{"compound": "dimagnesium silicate", "space_group": "P-3m1, trigonal", "system": "(0001) biaxial strain, ε = -1.6%", "experiment": "unstrained Mg2SiO4 (forsterite, Pnma): band gap 7.8 eV", "method": "HSE06", "calculated min. direct gap [eV]": 6.827, "reciprocal of the direction-averaged inverse hole effective mass [mₑ]": 3.537, "energy relative to the unstrained structure [meV/atom]": 4.539, "mean in-plane stress (negative in compression) [GPa]": -4.194}
{"compound": "Cs2Tl3I2Br3", "space_group": "C2/m, monoclinic", "method": "r²SCAN", "volume [Å3/atom]": 45}
{"compound": "IrRh6In", "space_group": "P4/mmm", "method": "WC", "near-Fermi-level density of states (DOS, window half-width ≈ 0.2 eV) [states/eV per atom]": 0.911}
{"compound": "RbNdS2", "space_group": "R-3m", "method": "TASK", "total magnetic moment per atom [Bohr magnetons per atom]": 0.8}
{"compound": "Cr4WC4N", "space_group": "R-3m", "method": "HSE06", "total magnetic moment per atom [Bohr magnetons per atom]": 0.9}
{"compound": "trinickel phosphide", "space_group": "P6322, hexagonal", "experiment": "Ni3P (I-4): formation enthalpy -47.83 kcal/mol (298 K)", "method": "GGA-PBEsol", "ΔH_f [eV atom⁻¹]": -0.2}
{"compound": "L10 MnNi", "space_group": "P4/mmm, tetragonal", "experiment": "a = 2.61, c = 3.49 Å (diffraction)", "method": "r²SCAN", "D_calc [g/cc]": 7.841, "⟨d_NN⟩ [Å]": 2.543, "unit cell dimension a [Å]": 2.638, "c lattice constant [Å]": 3.458, "Ni-site bond length averaged over the 12 nearest neighbours [Å]": 2.575}
{"compound": "Mn-Co compound MnCo", "space_group": "Pm-3m, cubic", "system": "+3% uniaxial strain parallel to [001]", "method": "GGA-PBEsol", "D_calc [g/cc]": 8.449, "⟨d_NN⟩ [Å]": 2.441, "shortest Co–X distance (X in the first shell) [Å]": 2.441, "maximum distance from Co to its first-shell neighbors [Å]": 2.441, "average strain perpendicular to the loading direction [%]": -0.978}
{"compound": "Ta-V-Fe-Al compound Ta3V7FeAl", "space_group": "P3m1, trigonal", "method": "SevenNet-0 (machine-learned potential)", "lowest optical-branch frequency at the BZ center (negative for an imaginary mode) [1/cm]": 73.58}
{"compound": "Cd-La-Ni compound Cd2LaNi", "space_group": "Cmcm, orthorhombic", "system": "-0.75% uniaxial strain parallel to [010]", "experiment": "Cd2LaNi (Cmcm): a = 4.272, b = 9.948, c = 8.165 Å (X-ray powder and single-crystal diffraction, on the paper's own axes)", "method": "r²SCAN", "unit cell dimension a [Å]": 4.326, "lattice parameter b [Å]": 9.732, "c lattice constant [Å]": 8.194, "D_calc [g/cc]": 8.133, "⟨d_NN⟩ [Å]": 2.702, "shortest Cd–X distance (X in the first shell) [Å]": 2.777}
{"compound": "lanthanum gold indium oxide (LaAu2InO4)", "space_group": "C2/m, monoclinic", "method": "GW (G₀W₀@r²SCAN)", "calculated min. direct gap [eV]": 2.787}
{"compound": "Ni5CuAl4", "space_group": "P4/mmm", "method": "MACE-MPA-0 (machine-learned potential)", "ΔH_f [eV atom⁻¹]": -0.5}